Computed values

crystal; space group; system; functional; remark; result; measured
InGa2B2N5; I-4m2; -; GGA-PBEsol; -; static dielectric constant 14.3; -
lead selenite; -; sheet; WC; -; direction-averaged hole mass mh (harmonic mean) 0.840 m_0; -
GeSi5C5Sn; R3; +1% (0001) biaxial strain; GGA-PBE; without LO-TO splitting; highest optical phonon frequency at Γ 749 cm^-1; -
L12 MnPt3; Pm-3m; -; MACE-MPA-0 (machine-learned potential); -; incompressibility 241 GPa; -
silica; P6222; -; GGA-PBEsol; -; volume per atom 13.8 Å^3/atom; volume 13.23 Å³/atom (diffraction)
GaSb; I4mm; at 1.5 GPa; HSE06 hybrid DFT; -; computed bandgap 0.00 eV; GaSb (F-43m) at ambient pressure: band gap 0.8 eV (80 K, optical absorption edge)
W3S5Se; Cm; +3% (001) biaxial strain; PBE+D3(BJ); without LO-TO splitting; highest optical phonon frequency at Γ 411 cm^-1; -
Al4PAs3; Pmm2; +2% (001) biaxial strain; CHGNet 0.3.0 (machine-learned potential); -; "strain energy Es 1.859 meV per atom; direction-averaged in-plane stress σip (positive for tension) 0.654 GPa"; -
Au4TiS4; I-42m; -; PW91; -; computed bandgap 0.00 eV; -
Ga2AlN3; Immm; under uniaxial strain of -3% in the [100] direction, other dimensions fixed; PET-MAD-S 1.6 (machine-learned potential); -; "strain energy Es 14.97 meV per atom; uniaxial tensile stress (negative in compression) -18.49 GPa"; -
Ca2SbTaO6; I4/m; under an applied pressure of 4 GPa; GGA-PBE; -; conduction-band effective mass 0.58 m_0; -
MoPtNi; Imm2; under uniaxial strain of +1% in the [001] direction; GGA-PBEsol; -; "cell parameter a 2.696 Å; unit-cell parameter b 3.731 Å; length of lattice vector c 8.062 Å; density 14.32 g/cm³; average nearest-neighbor distance ⟨dNN⟩ 2.627 Å; distance from platinum to the closest atom in its first coordination shell 2.628 Å"; -
WZ gallium arsenide; -; -; HSE06 hybrid DFT; -; computed bandgap 1.03 eV; GaAs (phase not stated): band gap 1.4 eV (direct, absorption edge)
ScTi2V; Pmm2; -; r2SCAN meta-GGA; doubtful: it includes the strain energy of another functional's geometry; formation energy per atom 0.17 eV/atom; -
VW2CN2; Cm; +1.5% (010) biaxial strain; GGA-PBE; -; "DOS near EF (about ±0.2 eV) 0.357 states/eV per atom; strain energy Es 11.71 meV per atom; direction-averaged in-plane stress σip (positive for tension) 12.23 GPa"; -
zinc-blende ZnS; -; -; GGA-PBE; -; volume per atom 20.2 Å^3/atom; volume 19.84 Å³/atom (diffraction)